Computed values

Formula	Space group	System	Functional	Remark	Result	measured
AlGa3N2P2	No. 156	-	PBEsol	-	volume 15.3 Å³/atom	-
β-Ga2O3	No. 12	biaxial ε∥ = -2%, (001) plane	B3PW91	-	theoretical smallest direct gap 4.676 eV	unstrained Ga2O3 (β, C2/m): smallest direct gap 4.9 eV (ARPES)
Fe3CoSn8	P422	-	BEEF-vdW	-	net moment 0.04 μB/atom	-
Cs4H4TeS3	No. 8	-	PBEsol	-	mean distance from the Cs site to its first shell of neighbours 3.083 Å	-
YAsO3	R3m	on the lattice of InAsO3	RS-DDH	-	theoretical smallest direct gap 6.890 eV	-
B2 ZnLu	No. 221	-	LDA+SOC	-	volume 19.4 Å³/atom	volume 21.27 Å³/atom (diffraction)
epsilon-InSe	-	biaxial ε∥ = +1.2%, (0001) plane	r2SCAN+D3(BJ)	-	theoretical band gap 0.58 eV	unstrained InSe (P-6m2): band gap 1.31 eV (4 K, near-band-edge photoluminescence peak)
SnCu10Ge	No. 12	P = 3 GPa	PBEsol	-	density of states within about 0.4 eV of the Fermi level 0.288 states/eV per atom	-
HgCdS2	No. 156	2/2 superlattice	PET-OMAD-S+D3(BJ) (machine-learned potential)	-	mean lattice thermal conductivity at 300 K 1.144 W/(m K); lattice thermal conductivity across the c axis at 300 K 1.368 W/(m K); lattice thermal conductivity along the c axis at 300 K 0.696 W/(m K); mean lattice thermal conductivity at 300 K with a single isotope of each element 1.158 W/(m K)	-
ZrHfGe2Sb2	No. 74	-	r2SCAN	-	mean distance from Zr to its 9 nearest neighbours 2.941 Å	-
In7P3AsSb3	R3m	-	r2SCAN	metallic, and in good metals electrons carry most of the heat; the lattice part leaves out scattering by electrons, so may be too high	lowest optical phonon at the zone centre (negative if imaginary) 23.16 cm⁻¹; mean lattice thermal conductivity at 300 K 9.476 W/(m K); lattice thermal conductivity across the c axis at 300 K 10.70 W/(m K); lattice thermal conductivity along the c axis at 300 K 7.037 W/(m K); mean lattice thermal conductivity at 300 K with a single isotope of each element 9.511 W/(m K)	-
IrAgCs2Cl6	No. 225	-	r2SCAN	-	energy of formation -1.35 eV/atom	-
Ca2Ir2AlSi	P4mm	-	revTPSS	-	energy of formation -0.69 eV/atom	-
SnFeAg2S4	No. 42	-	LDA	-	largest spin moment on one atom 2.996 μB	-
Cd2Ti	No. 191	-	rSCAN	-	density of states within about 0.2 eV of the Fermi level 0.981 states/eV per atom; mean Fermi velocity 2.640 10⁵ m/s; spin polarisation near the Fermi level 52.82 %; largest spin moment on one atom 1.111 μB	-
HfFeF6	No. 166	-	PBEsol	-	energy of formation -3.03 eV/atom	-
ZnCd2MgO4	No. 160	-	HSE06	-	energy of formation -1.51 eV/atom	-
ilmenite TiNiO3	No. 148	+4.5% [1-100] uniaxial strain	HSE06	not the ground state	volume 10.2 Å³/atom	unstrained TiNiO3 (R-3): volume 10.11 Å³/atom (diffraction)
CdMgSSe	No. 160	biaxial ε∥ = -0.75%, (0001) plane	HSE06	-	volume 25.5 Å³/atom	-
Ag2BeI3Br	No. 8	-	r2SCAN	-	mean distance from I to its nearest neighbour 2.440 Å; mean distance from Br to its nearest neighbour 2.169 Å	-
Zn3Mg2STe4	No. 160	-	PBEsol	-	bulk modulus 48 GPa	-
AlNb	No. 227	with the lattice vectors of WAl	HSE06	-	density of states within about 0.2 eV of the Fermi level 0.456 states/eV per atom	-
Nb2ScSi2	No. 127	-	PET-MAD-S 1.6 (machine-learned potential)	-	lowest optical phonon at the zone centre (negative if imaginary) 164.9 cm⁻¹	-
CdRbCl3	No. 194	-	PET-OMat-S (machine-learned potential)	-	volume 31.0 Å³/atom	CdRbCl3 (Pnma): volume 26.90 Å³/atom (diffraction)
Hg4S3Se	I4/mmm	-	vdW-DF-C09	-	density of states within about 0.2 eV of the Fermi level 0.435 states/eV per atom; shear modulus (Hill average) 25.95 GPa; Young's modulus (Hill average) 71.35 GPa; elastic constant C33 158.0 GPa; elastic constant C44 17.60 GPa; transverse speed of sound in a polycrystal 1.625 km/s	-
L10 PtCo	-	+1.2% [110] uniaxial strain	MACE-MPA-0 (machine-learned potential)	without LO-TO splitting	top optical phonon 188 cm-1	-
Ba2H3Cl	No. 164	-	SevenNet-0 (machine-learned potential)	-	energy of formation -1.12 eV/atom	-
Y2NS	No. 160	-	HSE06	-	energy of formation -1.95 eV/atom	-
TaHf3N4	No. 187	-	HSE06	-	energy of formation -1.58 eV/atom	-
Al2CuAgS4	No. 121	-	r2SCAN	-	elastic constant C13 66.64 GPa; elastic constant C33 101.9 GPa; elastic constant C44 34.53 GPa; Poisson's ratio (Hill average) 0.344; longitudinal speed of sound in a polycrystal 5.625 km/s; transverse speed of sound in a polycrystal 2.740 km/s	-
Li2AuI	Fm-3m	-	PBEsol	-	elastic constant C11 75.41 GPa; elastic constant C12 6.27 GPa; elastic constant C44 -0.72 GPa	-
K3Cs2ClI4	No. 71	-	HSE06	doubtful: the cell and its end members may not have kept one structure	energy of mixing from Cs5ClI4 and K5ClI4 in the Immm structure 12.99 meV/atom	-